Computed values

| Compound | Symmetry | Functional | Remark | Result | experiment |
|---|---|---|---|---|---|
| CsSnIBr2 | #127 | HSE | - | calculated minimum direct energy gap 0.94 eV | CsSnIBr2 (alloy, Pm-3m): band gap = 1.65 eV (optical absorption onset) |
| YCu4In | #216 | r²SCAN | - | ΔHf -0.3 eV/atom | - |
| Ni2GeP5 | #12 | r²SCAN | - | spin polarization of the current (negative for minority spin) 0.0 %; minimum plasma frequency over all directions 1.88 eV; maximum plasma frequency over all directions 3.24 eV; resistivity × mean free path (ρλ) 26.2 10⁻¹⁶ Ω m²; resistivity times electron mean free path along the axis where the product is smallest 17.3 10⁻¹⁶ Ω m²; ρ × λ (worst-case axis) 43.5 10⁻¹⁶ Ω m² | - |
| CsNaSe | #129 | DD-r2SCANH with spin-orbit coupling | - | Eg^dir − Eg (DD-r2SCANH) 0.13 eV | - |
| Li2CaNH | #156 | HSE | - | calculated bandgap 2.9 eV | - |
| LaPdP | #194 | optB86b-vdW | - | net spin moment 0.0 μB per atom | - |
| LiAgMoO4 | Imma | r²SCAN | - | cell volume per atom 13 Å³ per atom | - |
| Tl3OCl | #194 | DD-r2SCANH with spin-orbit coupling | - | Eg^dir − Eg (DD-r2SCANH) 0.00 eV | - |
| MnCuAl2 | P4/mmm | r²SCAN | - | largest site-resolved magnetic moment 3.05 μ_B; saturation magnetisation μ_0M_s 0.00 T; absolute DOS spin polarization at EF 0.0 %; magnetic energy difference ΔE = E_other − EFM (lowest-energy other order) -22 meV per magnetic atom | - |
| TlFeOF2 | P4/mmm | r²SCAN | - | minimum VB1–VB2 splitting over states near the VBM 0.00 eV | - |
| CsBi3S5 | Pnma | r2SCAN+rVV10 | - | minimum optical phonon frequency at q = 0 18 cm^-1; wavenumber of the highest vibrational mode at the Brillouin zone center with TO–LO splitting 315 cm^-1; average polar-mode frequency ⟨ω⟩ 93 cm^-1 | - |
| SmAsO4 | I41/a | HSE | 4f levels left out | calculated minimum direct energy gap 6.36 eV | - |